Computed values

yttrium zinc selenide (Y2ZnSe4) (Cmcm, No. 63) / G₀W₀@r2SCAN (with r2SCAN's spin-orbit coupling added) / calculated direct QP gap (G₀W₀+SOC): 3.00 eV / calculated energy of the minimum direct gap above Eg in G₀W₀ with SO coupling: 0.32 eV
Zn10GaTi12N24 (P1) / DFT-r2SCAN (remark: the magnetic order is undecided) / magnetization M: 0.02 μB/atom
NaSrMoReO8 (I-4) / a hybrid's calculation of manganese's light (HSE06 ΔSCF on r2SCAN+U's structure, scaled to measurement) / Mn²⁺ emission energy: 2.44 eV
Zr2AlC MAX phase (P63/mmc) / DFT-PBEsol / mean atomic volume: 17.0 Å^3/atom
BeSi4O9 (Aem2, No. 39) / HSE06 with spin-orbit coupling where it matters, at 300 K / density of states effective mass for electrons mde with the HSE06 hybrid functional: 0.52 mₑ
copper gold telluride (Cu3AuTe2) (I4_132, No. 214) / r2SCAN+rVV10 / ΔHf: 0.09 eV atom⁻¹
barium lanthanum iron oxide (BaLa2Fe2O7) (P4_2/mnm, No. 136) / r2SCAN+U / shear elastic modulus: 74 GPa / Young's modulus (Y): 189 GPa
iron titanium tantalum oxide (FeTiTaO6) (Ima2, No. 46) / r2SCAN+U / ρ_calc: 5.80 g/cc
CdSn27O42 (R3), (0001) surface / r2SCAN+rVV10 / E_surf: 0.13 J/m²
copper titanium oxide (Cu3TiO4) (C2/m, No. 12) / DFT-HSE06 / calculated bandgap energy: 2.14 eV; vs measured: Cu3TiO4 (phase not stated): optical gap 2.15 eV ((Ahν)^1/2 plot, UV-Vis DRS Tauc plot)
cobalt ruthenium phosphide (CoRuP2) (Pmn2_1, No. 31) / DFT-r2SCAN / K0: 209 GPa
PbAs2O6(110) (C2/c, No. 15) / the study of adsorption in HSE06+D4 (starting from r2SCAN's structures) / E_ads(H) from HSE06+D4: 0.54 eV
Ca5V3O13 (P-3) / r2SCAN+U / shear elastic modulus: 27 GPa / Young's modulus (Y): 70 GPa
Dy4O5S (P2/m, No. 10) / DFT-r2SCAN (remark: 4f moments left out) / magnetization M: 0.00 μB/atom
Cs4Rb8Cu12V7SbO32 (R3m, No. 160) / DFT-r2SCAN / mean atomic volume: 18.3 Å^3/atom
ZnSc3InGa4TiO15 (C2/m, No. 12) / DFT-r2SCAN / optical dielectric constant: 4.03 / lowest optical phonon frequency at Γ: 34 1/cm / ω_max(Γ) with LO–TO splitting: 864 1/cm
InClF2 (Cmcm, No. 63) / G₀W₀@r2SCAN / calculated G₀W₀ quasiparticle band gap: 5.33 eV
PtAl3 (Cmcm) / DFT-r2SCAN / ΔHf: -0.72 eV atom⁻¹
InGa4As5 (P21) / DFT-HSE06 / calculated direct band gap: 1.20 eV; vs measured: Ga0.8In0.2As (alloy, F-43m): band gap 1.13 eV (film, 300 K, direct, epitaxial single crystal on (100) GaAs, n = 1e17 to 1e18 cm-3, electroreflectance)
Ni5O8 (R-3m) / r2SCAN+U / ρ_calc: 5.25 g/cc / energy above the lowest-energy combination of other phases: 59 meV per atom
LaNdO3 (R3c) / DFT-HSE06 (remark: 4f levels left out) / calculated bandgap energy: 5.21 eV
lithium barium zirconium silicide (Li3Ba4ZrSi4) (P-42m, No. 111) / r2SCAN+rVV10 / ΔHf: -0.43 eV atom⁻¹
Al2CS (I-42d, No. 122) / DFT-r2SCAN / K0: 121 GPa
zinc beryllium tungsten nitride (Zn2BeWN4) (I-4, No. 82) / DFT-r2SCAN / shear elastic modulus: 85 GPa / Young's modulus (Y): 219 GPa
zinc beryllium sulfide (ZnBeS2) (F-43m, No. 216) / DFT-r2SCAN / magnetization M: 0.00 μB/atom
rock-salt HoSe / DFT-r2SCAN / mean atomic volume: 23.1 Å^3/atom; vs measured: volume 22.74 Å³/atom (diffraction)
Lu-Pd-Au compound Lu5Pd2Au (P4/ncc, No. 130) / DFT-r2SCAN / magnetization M: 0.00 μB/atom
Cd2Ga3As3Se2 (Imm2, No. 44) / r2SCAN+rVV10 / shear elastic modulus: 29 GPa / Young's modulus (Y): 76 GPa
lanthanum iridium antimonide (La3IrSb5) (P6_3/mcm, No. 193) / r2SCAN+rVV10 / mean atomic volume: 27.3 Å^3/atom
aluminum chromium oxide (AlCrO3) (R3c, No. 161), (01-12) facet / DFT-r2SCAN / E_surf: 1.75 J/m²
Cs2Zn2HfSeS4 (C2/c, No. 15) / DFT-r2SCAN / ρ_calc: 4.71 g/cc / energy above the lowest-energy combination of other phases: 61 meV per atom / E_coh per atom: 3.88 eV atom⁻¹
Ba3Si6O12N2 (R-3, No. 148) / DFT-r2SCAN / ρ_calc: 4.21 g/cc / energy above the lowest-energy combination of other phases: 50 meV per atom / E_coh per atom: 6.27 eV atom⁻¹